{"compound": "hafnium titanium tin oxide Hf3TiSn4O12", "space_group": "Pm, monoclinic", "method": "DFT (r2SCAN)", "volume [Å^3/atom]": 13.9}
{"compound": "CaAg5In intermetallic", "space_group": "Pnma, orthorhombic", "method": "DFT (r2SCAN)", "volume [Å^3/atom]": 20.5}
{"compound": "Ge4TeSe3", "space_group": "Pmn21, orthorhombic", "method": "r²SCAN+rVV10", "volume [Å^3/atom]": 24.2}
{"compound": "Nd6InSi2", "space_group": "Immm", "method": "DFT (r2SCAN)", "volume [Å^3/atom]": 29.5}
{"compound": "Tb5CoBi2", "space_group": "Pnma", "method": "DFT (r2SCAN)", "volume [Å^3/atom]": 27.6}
{"compound": "RuAl2", "space_group": "I4/mmm", "method": "DFT (r2SCAN)", "volume [Å^3/atom]": 13.7}
{"compound": "manganese iron germanide Mn3FeGe2", "space_group": "Cm, monoclinic", "method": "DFT (r2SCAN)", "volume [Å^3/atom]": 13.7}
{"compound": "zirconium niobium nitride Zr4NbN4", "space_group": "I4/m, tetragonal", "method": "DFT (r2SCAN)", "volume [Å^3/atom]": 13.0}
{"compound": "Be2(BO3)(OH)·H2O", "space_group": "P1, triclinic", "method": "r²SCAN+rVV10", "volume [Å^3/atom]": 8.1}
{"compound": "copper mercury gallium selenide CuHg2GaSe4", "space_group": "I-42m, tetragonal", "method": "hybrid DFT (HSE06)", "volume [Å^3/atom]": 25.6}
{"compound": "yttrium carbide Y4C7", "space_group": "P21/c, monoclinic", "method": "DFT (r2SCAN)", "volume [Å^3/atom]": 14.5}
{"compound": "europium vanadium oxide Eu2VO4", "space_group": "I4/mmm, tetragonal", "method": "DFT (r2SCAN)", "volume [Å^3/atom]": 12.8, "observed": "volume 13.06 Å³/atom (diffraction)"}